Formula; Symmetry; Method; Remark; Result; experiment
monoclinic CsO3Cl; P21/m, No. 11; LDA; -; volume 19.9 Å³/atom; CsO3Cl (R3m): volume = 19.67 Å³/atom (298 K, diffraction)
wurtzite InN; P63mc, No. 186; r2SCAN+D3(BJ); doubtful: so small a gap may close between the k-points; computed band gap 0.09 eV; band gap = 0.7 eV (300 K, direct)